First-principles data

crystal & space group & case & theory & remark & result & expt. \\
\hline
Mn4FeNi3 & Fmm2 & - & MEAM (force field) & - & transverse wave speed c$_T$ in a polycrystalline solid 2.569 km/s; Debye temperature from elastic constants 377.3 K & - \\
N$_3$Y$_4$ & Pm-3m & - & SCAN+rVV10 & - & volume 16.7 Å³ per atom & - \\
SnGeSi6 & Pm & +1.5% shear strain between [100] and [001] & GGA-PBEsol & - & lowest ω$_{opt}$(Γ) (< 0 if imaginary) 43.23 cm-1 & - \\
Al$_3$TaTi$_2$ & Cmmm & - & PET-OMat-S (machine-learned potential) & - & lowest ω$_{opt}$(Γ) (< 0 if imaginary) 176.5 cm-1 & - \\
AlIn$_3$PSb$_3$ & Amm2 & - & HSE06 & - & formation energy from the elements -0.25 eV per atom & - \\
trigonal BaSi$_2$ & - & at 0.5 GPa & HSE03 & - & computed energy band gap 0.00 eV & BaSi2 (orthorhombic BaSi2 type, Pnma) at ambient pressure: band gap 1.3 eV (300 K, indirect) \\
MgSiO3 & C2/m & - & optB88-vdW & - & harmonic mean of the directional hole effective masses 2.788 m_e & - \\
CScZr$_3$ & Pm-3m & - & LAK & - & volume 20.7 Å³ per atom & - \\
BrFI$_2$ & C2/m & - & BEEF-vdW & - & volume 40.6 Å³ per atom & - \\
ordered In$_{0.5}$Al$_{0.5}$Sb & P4/mmm & - & GGA-PBEsol & doubtful & mean Fermi speed 9.227 10⁵ m/s & - \\
BaO$_6$Ta$_2$ & P-31m & - & GGA-PBEsol & without LO-TO splitting & maximum zone-center phonon frequency (no LO-TO splitting) 759 cm-1 & - \\
Au$_2$Pt$_3$ & P-3m1 & - & EAM (force field) & - & Voigt–Reuss–Hill shear modulus 43.62 GPa; Young's modulus E in the Hill approximation 121.4 GPa; elastic constant C$_{11}$ 231.9 GPa; elastic constant C$_{12}$ 157.3 GPa; elastic constant C$_{13}$ 150.4 GPa; elastic constant C$_{33}$ 321.3 GPa & - \\
BaZnGaSi2 & I-4m2 & - & PET-MAD-S 1.6 (machine-learned potential) & - & Voigt–Reuss–Hill shear modulus 30.37 GPa; Young's modulus E in the Hill approximation 77.93 GPa; elastic constant C$_{11}$ 81.58 GPa; elastic constant C$_{12}$ 57.02 GPa; elastic constant C$_{13}$ 43.14 GPa; elastic constant C$_{33}$ 88.97 GPa & - \\
Rh5Ni & P4/mmm & at 4 GPa & r²SCAN & - & volume 13.0 Å³ per atom & - \\
Mg$_5$O$_6$Zn & P-6m2 & at 4 GPa & r²SCAN & - & lattice constant a 3.446 Å; unit-cell parameter c 12.51 Å; crystal density 3.651 g cm⁻³; mean nearest-neighbor separation 1.990 Å; distance from oxygen to the closest atom in its first coordination shell 1.990 Å; longest center-to-vertex distance in the O coordination polyhedron 2.126 Å & - \\
Al$_4$Ge$_2$LaNi & R-3m & +2% biaxial strain in the (0001) plane & r²SCAN & without LO-TO splitting & maximum zone-center phonon frequency (no LO-TO splitting) 337 cm-1 & - \\
B$_2$NiRe & Amm2 & - & r2SCAN+rVV10 & - & N(E) within ~0.2 eV of E$_F$ 0.288 states/eV per atom; mean Fermi speed 4.103 10⁵ m/s & - \\
O$_2$Si & I-4 & - & r2SCAN+D3(BJ)-ATM & - & volume 15.6 Å³ per atom & O2Si (P3221): volume 12.56 Å³/atom (diffraction) \\
B$_2$NP & P-4m2 & at 4 GPa & GFN1-xTB (tight binding) & - & volume 8.7 Å³ per atom & - \\
ordered Ga$_{0.5}$Sc$_{0.5}$N & C2/m & - & GGA-PBEsol & - & formation energy from the elements -1.05 eV per atom & - \\
ClCs$_2$I$_4$K$_3$ & Immm & - & MACE-MPA-0 (machine-learned potential) & doubtful: the cell and its end members may not have kept one structure & mixing enthalpy with respect to Immm Cs$_5$ClI$_4$ and Immm K$_5$ClI$_4$ 10.21 meV per atom & - \\
CoTa$_5$ & Cmmm & - & MACE-MPA-0 (machine-learned potential) & - & K$_0$ 191 GPa & - \\
LiRhS$_2$ & P-3m1 & - & B1WC & - & computed minimum direct band gap 2.146 eV & - \\
GaInO$_4$Zn & R3m & -1.5% uniaxial strain along [1-100] & r²SCAN & without LO-TO splitting & maximum zone-center phonon frequency (no LO-TO splitting) 649 cm-1 & - \\